- Heusler VRu₂Si: r2SCAN (remark: not the ground state) volume 12.9 Å³ per atom
- YNi₂Ge₂ in P4/nmm: MACE-MPA-0 (machine-learned potential) volume 16.2 Å³ per atom
- zirconium monogermanide (ZrGe) in Pnma: r2SCAN volume 18.8 Å³ per atom
- hexagonal La2O3 in P-3m1: r2SCAN volume 16.4 Å³ per atom [observed: La2O3 (Ia-3): volume 18.62 Å³/atom (diffraction)]
- Hf₂CrZn in P4/mmm: MACE-MPA-0 (machine-learned potential) volume 17.6 Å³ per atom
- MgSiAsP in I212121, 1 + 1 superlattice: HSE06 volume 22.0 Å³ per atom
- Pd3Pb in Pm-3m: PBEsol volume 16.4 Å³ per atom [observed: volume 16.16 Å³/atom (diffraction)]
- Hf₂V₂FeRuNi₂ in Pmm2, m/n superlattice, m = 1, n = 1: r2SCAN volume 14.0 Å³ per atom
- LiMgYAg in Pmm2, m/n superlattice, m = 4, n = 4: PBEsol volume 21.0 Å³ per atom
- TiCo₂AsP in P3m1, m/n superlattice, m = 3, n = 3: SevenNet-l3i5 (machine-learned potential) volume 14.0 Å³ per atom
- hcp palladium in P6₃/mmc: HSE06 volume 15.0 Å³ per atom [observed: Pd (Fm-3m): volume 14.71 Å³/atom (diffraction)]
- Nb₂CoIrNi₈ in Pmn2₁, m/n superlattice, m = 2, n = 2: PBEsol volume 11.7 Å³ per atom
- NbSeS in P3m1, m/n superlattice, m = 4, n = 4: GFN1-xTB (tight binding) volume 16.3 Å³ per atom
- Cu₃In in Pmmn: PBEsol volume 13.6 Å³ per atom
- Ti₂Cd in I4/mmm: PBEsol volume 17.6 Å³ per atom [observed: volume 18.36 Å³/atom (diffraction)]
- V2Rh in C2/m: HSE06 volume 13.2 Å³ per atom